In experiments on unstrained FeSn2 (I4/mcm), the volume is 18.92 Å³/atom (295 K, diffraction).
Task: estimate the CHGNet 0.3.0 (machine-learned potential) result for orthorhombic FeSn2 (space group Fmmm) (uniaxial strain ε = +1% along [001]).
Answer: volume 19 Å³/atom

Q: What does PBE give for tetragonal TiNbN2 (space group P4/mmm) (remark: doubtful)?
A: The Fermi velocity averaged over the Fermi surface is 7.607 10⁵ m/s.

Q: What does PBEsol give for tetragonal KCuH3 (space group I4/mcm)?
A: The volume is 11 Å³/atom.

Q: What does PBEsol give for tetragonal Sr2TiRuO6 (space group P4/mmm) (constrained to the Sr2HfRuO6 lattice)?
A: The total magnetic moment per atom is 0.1 Bohr magnetons per atom.

Q: What does PBE give for cubic NbNiSi (space group F-43m)?
A: The volume is 15 Å³/atom.

Q: What does HSEsol give for Al2InN3 (space group P-3m1)?
A: The calculated bandgap is 3.8 eV.

Q: What does PBE give for cubic Li2NaBi (space group Fm-3m) (remark: without LO-TO splitting)?
A: The ω_max(Γ) is 271 1/cm.

Task: estimate the PET-OMat-S+D3(BJ) (machine-learned potential) result for trigonal YSc2N3 (space group P-3m1).
Answer: volume 12 Å³/atom

Q: What does PBEsol give for monoclinic ordered PbSe0.5Te0.5 (space group Cm) (remark: doubtful)?
A: The electron effective mass m* is 0.15 m_e.

In experiments on S (Fddd), the band gap is 2.5 eV.
Task: estimate the revPBE+D3 result for trigonal S (space group P3221).
Answer: calculated bandgap 1.7 eV

Q: What does PBE give for a freestanding sheet of ordered TiSe0.5Te1.5 (remark: doubtful: the gap is so narrow that the bands may be crossed or inverted)?
A: The calculated minimum vertical band gap is 0.073 eV.

Task: estimate the optB88-vdW result for NaLiNb2O6 (space group R3) (-1.6% uniaxial strain along [0001]).
Answer: calculated bandgap 3.3 eV